Calculated properties

MoVC2 (P-3m1, No. 164) by PBEsol+SOC => calculated band gap E_g 0.00 eV
CuTaW2 (P4mm) by DFT (PBEsol) => lowest optical phonon frequency at Γ (imaginary shown as negative) 115.9 cm⁻¹, phonon resistivity ρ_ph perpendicular to c at T = 300 K 15.14 μΩ·cm, c-axis electron-phonon resistivity at 300 K 15.97 μΩ·cm, electron-phonon coupling constant λ 0.208, 300 K electron mean free path 12.78 nm
rock-salt CsCl by DFT (PBE) => bulk elastic modulus 12 GPa; vs measured: CsCl (Pm-3m): bulk modulus 18 GPa (static compression)
WGeC2 (R3m, No. 160) by DFT (PBEsol) (remark: without LO-TO splitting) => highest optical phonon frequency at Γ 662 cm⁻¹
hcp Sc (P63/mmc), at 4.5 GPa by DFT (PBEsol) => phonon resistivity ρ_ph perpendicular to c at T = 300 K 59.74 μΩ·cm, c-axis electron-phonon resistivity at 300 K 23.22 μΩ·cm, electron-phonon coupling constant λ 0.546, 300 K electron mean free path 2.267 nm; vs measured: Sc (P63/mmc) at ambient pressure: resistivity 70.9 μΩ cm (in the basal plane, 295 K, handbook value); Sc (hcp (α), P63/mmc) at ambient pressure: resistivity 28.69 μΩ cm (single crystal, along c, 298 K)
InScN2 (P3m1, No. 156) by PET-MAD-S 1.6 (machine-learned potential) => volume per atom 15.0 Å3/atom
SnGe (Pmma, No. 51) by DFT (PBEsol) => bulk elastic modulus 52 GPa
BaCu2S2 (I4/mmm, No. 139), +3% (001) biaxial strain, out-of-plane dimension fixed by DFT (PBEsol) => mean NN distance 2.573 Å, min. Ba–1NN distance 3.300 Å, longest center-to-vertex distance in the Ba coordination polyhedron 3.300 Å
InBAs2 (P-4m2, No. 115) by DFT (PBE) (remark: doubtful) => N(E) within ~0.2 eV of E_F 0.033 states/eV per atom
antiperovskite MgCNi3, (001)-plane biaxial strain: -1.2% by revPBE => N(E) within ~0.2 eV of E_F 0.905 states/eV per atom, strain energy per atom 2.985 meV per atom, average in-plane normal stress (+ tensile, − compressive) -3.788 GPa
Zr2Si (I4/mcm) by DFT (PBEsol) => bulk resistivity at room temperature 19.6 μΩ·cm; vs measured: resistivity 49.4 μΩ cm (tetragonal)
LiBaBi (P63/mmc, No. 194), at the lattice parameters of LiBaSb by DFT (PBEsol) => mean NN distance 3.078 Å, Bi-site bond length averaged over the 3 nearest neighbours 2.818 Å
LiBC (P63/mmc, No. 194), +1% uniaxial deformation along [1-100], cell otherwise fixed by HSE06@PBE => calculated band gap E_g 1.60 eV
Ga4SbN3 (P-43m) by PET-OMAD-S (machine-learned potential) => G_Hill 57.81 GPa, Hill-averaged Young's modulus 148.9 GPa, maximum zone-centre vibrational frequency of the computational cell 473.2 cm⁻¹, mixing energy relative to GaSb and GaN in the F-43m structure 473.2 meV per atom, Poisson's ratio (Hill) 0.288, calculated Vickers hardness (empirical relation) 8.730 GPa
Nb4Si2CN (P-3m1, No. 164), at the lattice parameters of Nb4Al2CN by revPBE => N(E) within ~0.2 eV of E_F 0.544 states/eV per atom
LuTiH4 (P4/mmm, No. 123) by PET-OMAD-S (machine-learned potential) => G_Hill 57.94 GPa, Hill-averaged Young's modulus 146.6 GPa, maximum zone-centre vibrational frequency of the computational cell 1356 cm⁻¹, mixing energy relative to LuH2 and TiH2 in the Fm-3m structure 63.10 meV per atom, Poisson's ratio (Hill) 0.265, longitudinal acoustic velocity (polycrystalline average) 4.921 km/s